Computed values

Within DFT (PBE), ordered Ta0.5Nb0.5P (P-6m2) is found to have a volume per atom of 16.2 Å3/atom.
Within MACE-MPA-0 (machine-learned potential), Ni2SnBi (P-6m2) is found to have a volume per atom of 18.8 Å3/atom.
Within DFT (PBE), Ni6MnSe8 (Fm-3m) is found to have a volume per atom of 16.7 Å3/atom.
Within DFT (PBE), Ba2NbO6Ti (P4/mmm) is found to have a volume per atom of 13.6 Å3/atom.
cubic perovskite O3PbSn (Pm-3m) was studied in revPBE, where its volume per atom equals 14.2 Å3/atom. As measured, O3PbSn (Fd-3m) has a volume of 15.39 Å³/atom (diffraction).
Within SevenNet-l3i5 (machine-learned potential), Au is found to have a volume per atom of 18.1 Å3/atom. As measured, Au (Fm-3m) has a volume of 16.88 Å³/atom (293 K, diffraction).
Hf3Zr2N5 (Immm) was studied in DFT (PBEsol), where its volume per atom equals 11.5 Å3/atom.
PbSSnTe (R3m) was studied in DFT (PBE), where its volume per atom equals 30.1 Å3/atom.
Within DFT (PBE), ordered Mg0.5Hg0.5Se (R3m) (ε_biax = +1.6% in the (0001) plane) is found to have a volume per atom of 29.3 Å3/atom.
Within DFT (r2SCAN), PtAu (P-6m2) (-1% uniaxial strain along [0001]) is found to have a volume per atom of 16.4 Å3/atom.
F2OTi (P4/mmm) (at 3 GPa) was studied in DFT (LDA), where its volume per atom equals 13.3 Å3/atom.
SiO2 (P6222) (at 6 GPa) was studied in PET-OMAD-S (machine-learned potential), where its volume per atom equals 13.3 Å3/atom. Measurements on SiO2 (P6222) at ambient pressure find a volume of 13.23 Å³/atom (diffraction).
In2Ga5As2Sb5 (Cm) (-0.5% biaxial strain in the (100) plane) was studied in PET-OMat-S (machine-learned potential), where its volume per atom equals 29.6 Å3/atom.
Within DFT (r2SCAN), MgSc2S4 (Fd-3m) (started as I41/amd) is found to have a volume per atom of 21.7 Å3/atom. Experiment gives it a volume of 21.43 Å³/atom (diffraction).
Within DFT (PBE), ordered Ta0.5Nb0.5N (P-6) is found to have a volume per atom of 11.6 Å3/atom.
Within MACE-MPA-0 (machine-learned potential), SSe2Sn3 (P-3m1) (at 4.5 GPa) is found to have a volume per atom of 24.9 Å3/atom.